Computed values

formula  space group  method  lowest direct quasiparticle bandgap at the evGW₀ level [eV]  experimental value
trigonal TlLaCd3Se5  P3m1  evGW0 from r2SCAN  1.86  -
BaPbTi2O6  R3m  evGW0 from r2SCAN  4.62  -
orthorhombic SbSeI  Pnma  evGW0 from r2SCAN  2.32  -
orthorhombic (SCl2)(Br2)  Pmmn  evGW0 from PBE  2.74  -
Al2VO4(PO4)  C2  evGW0 from r2SCAN  8.19  -
cubic RhSbTe  P213  evGW0 from PBE  1.15  -
hexagonal Y2O2S  -  evGW0 from PBE  4.95  -
GaSe  P-3m1  evGW0 from r2SCAN  2.19  GaSe (P-6m2): smallest direct gap 2.13 eV (10 K, quoted from Cingolani 1988)
trigonal PdBrF  P3m1  evGW0 from PBE  2.46  -
beta-OsP4  -  evGW0 from r2SCAN  2.01  band gap 0.6 eV (h, triclinic, powder, 450 to 500 K, thermal gap, twice the resistivity activation energy, resistivity vs temperature)
β-Ga2O3  C2/m  evGW0 from r2SCAN  5.29  smallest direct gap 4.76 eV (β, monoclinic)
NbW2HSe6  Cm  evGW0 from PBE  1.27  -
rhombohedral NaLiNb2O6  R3  evGW0 from r2SCAN  5.44  -
tetragonal Tl4GeO4  I-4  evGW0 from r2SCAN  3.60  -
monoclinic Na2TiO3  C2/m  evGW0 from r2SCAN  6.15  -
monoclinic AlTaO4  C2/m  evGW0 from r2SCAN  7.41  -